DFT results

orthorhombic V-Ir compound V3Ir5 (#38) by hybrid DFT (HSE06) (remark: without LO-TO splitting) => highest optical phonon frequency at Γ 286 cm⁻¹
α-nitrogen (N) by r²SCAN+D3(BJ) (remark: without LO-TO splitting) => highest optical phonon frequency at Γ 2416 cm⁻¹ [experimental value: highest zone-centre phonon = 2328 cm⁻¹ (Raman)]
monoclinic ordered Na0.5Li0.5ZnI3 (#8) by DFT (PBEsol) (remark: without LO-TO splitting) => highest optical phonon frequency at Γ 223 cm⁻¹
MgPd4Zn2Ga (P4/mmm) by DFT (PBEsol) (remark: without LO-TO splitting) => highest optical phonon frequency at Γ 289 cm⁻¹
tetragonal cesium lithium selenide CsLiSe (#129) by DFT-LDA (remark: without LO-TO splitting) => highest optical phonon frequency at Γ 358 cm⁻¹
tetragonal RaAuOF (#129) by DFT-LDA (remark: without LO-TO splitting) => highest optical phonon frequency at Γ 352 cm⁻¹
rhombohedral potassium lanthanum cesium iodide KLaCs2I6 (#146) by PET-OMAD-S+D3(BJ) (machine-learned potential) (remark: doubtful: it relaxed to a cell whose proportions differ from the given one's by over 8%; without LO-TO splitting) => highest optical phonon frequency at Γ 150 cm⁻¹
InGaAlP3 (Pmm2) by DFT (r2SCAN) (remark: without LO-TO splitting) => highest optical phonon frequency at Γ 442 cm⁻¹
rhombohedral ordered MoS0.5SeTe0.5 (#160), +1.2% biaxial strain in the (0001) plane by MACE-MPA-0+D3(BJ) (machine-learned potential) (remark: without LO-TO splitting) => highest optical phonon frequency at Γ 396 cm⁻¹
tetragonal Ni-Cu compound NiCu4 (#87), -2.4% biaxial strain in the (001) plane by hybrid DFT (HSE06) (remark: without LO-TO splitting) => highest optical phonon frequency at Γ 244 cm⁻¹
Al2CO (I-42d) by DFT (PBEsol) (remark: without LO-TO splitting) => highest optical phonon frequency at Γ 804 cm⁻¹
AgNaSn2I6 (R3) by DFT (r2SCAN) (remark: without LO-TO splitting) => highest optical phonon frequency at Γ 142 cm⁻¹
Sc2CrAuC (P4/mmm), at 4 GPa by DFT (r2SCAN) (remark: without LO-TO splitting) => highest optical phonon frequency at Γ 728 cm⁻¹
trigonal gold silver chloride AuAgCl6 (#149), +3.38% shear strain between [0001] and [1-100] by MACE-MPA-0 (machine-learned potential) (remark: without LO-TO splitting) => highest optical phonon frequency at Γ 276 cm⁻¹
L21 Co2FeAl, -1% biaxial strain in the (001) plane by DFT (PBEsol) (remark: without LO-TO splitting) => highest optical phonon frequency at Γ 367 cm⁻¹
monoclinic Sr6S5Te (#12), on the lattice of Ba6S5Te by DFT (r2SCAN) (remark: without LO-TO splitting) => highest optical phonon frequency at Γ 194 cm⁻¹
orthorhombic Li2H4O2BrI (#25), +1% uniaxial strain along [001], other dimensions held by DFT (r2SCAN) (remark: without LO-TO splitting) => highest optical phonon frequency at Γ 3609 cm⁻¹
rhombohedral Ge5C3 (#160) by GFN1-xTB (tight binding) (remark: without LO-TO splitting) => highest optical phonon frequency at Γ 665 cm⁻¹
tetragonal Pb5C4Ge (#119), +0.5% biaxial strain in the (001) plane by DFT (PBEsol) (remark: without LO-TO splitting) => highest optical phonon frequency at Γ 504 cm⁻¹
rhombohedral ordered Cd0.5Zn0.5Se0.75Te0.25 (#160) by PET-OMAD-S (machine-learned potential) (remark: without LO-TO splitting) => highest optical phonon frequency at Γ 223 cm⁻¹
Sn2PbSi5 (P-42m), -1.5% uniaxial strain along [001] by GFN1-xTB (tight binding) (remark: without LO-TO splitting) => highest optical phonon frequency at Γ 420 cm⁻¹
Ti3Mo3Ge2Si (P-62m), +2% uniaxial strain along [0001], other dimensions held by hybrid DFT (HSE06) (remark: without LO-TO splitting) => highest optical phonon frequency at Γ 439 cm⁻¹
tetragonal lutetium ruthenium silver carbide Lu2RuAgC (#123) by DFT (PBEsol) (remark: without LO-TO splitting) => highest optical phonon frequency at Γ 767 cm⁻¹
Cu2MgSiS3Te (Cm) by DFT (r2SCAN) (remark: without LO-TO splitting) => highest optical phonon frequency at Γ 483 cm⁻¹